Formula  Symmetry  Case  Method  Remark  Atomic volume [Å^3/atom]  measured
Sr₂LaRuO₆  No. 2  -  r²SCAN  not the ground state  14.7  -
LiLuOS  No. 129  -  PET-MAD-S 1.6+D3(BJ) (machine-learned potential)  -  14.7  -
SnZn₄SSe₄  No. 160  -  HSE12s  -  24.8  -
potassium lanthanum sulfide  No. 166  -1.5% [11̄00] uniaxial strain  GGA-PBEsol  -  28.0  unstrained KLaS2 (R-3m): volume 28.79 Å³/atom (300 K, diffraction)
Sc₃Hf₂AlRh₆  No. 71  -1.2% (010) biaxial strain  r²SCAN  -  16.2  -
In4P3Sb  P3m1  -  GFN1-xTB (tight binding)  -  28.3  -
LaCuOTe  P4/nmm  -  r²SCAN  -  20.4  -
CaInN  No. 129  -  PET-OMAD-S (machine-learned potential)  -  17.9  -
Ga2AlN2P  Imm2  -  WC  -  14.0  -
Xe  P63/mmc  at 4.5 GPa  r2SCAN+D3(BJ)  -  41.2  -
Li₂InAlSe₂S₂  No. 5  -  MACE-MPA-0 (machine-learned potential)  -  23.2  -
Bi2WO6  Aea2  -  r²SCAN  -  14.0  Bi2WO6 (Pca21): volume 13.53 Å³/atom (296 K, diffraction)
Ta₃Nb₂W  No. 65  -  HSE  -  17.6  -
BiInSb2S6  Cm  -  rVV10  -  25.3  -
CaCuIn₂  No. 63  at 0.5 GPa  PET-OMat-S (machine-learned potential)  -  22.5  CaCuIn2 (Cmcm) at ambient pressure: volume 22.09 Å³/atom (diffraction)
Ta₂HfC₂Si  No. 107  -  PET-MAD-S 1.6 (machine-learned potential)  -  14.3  -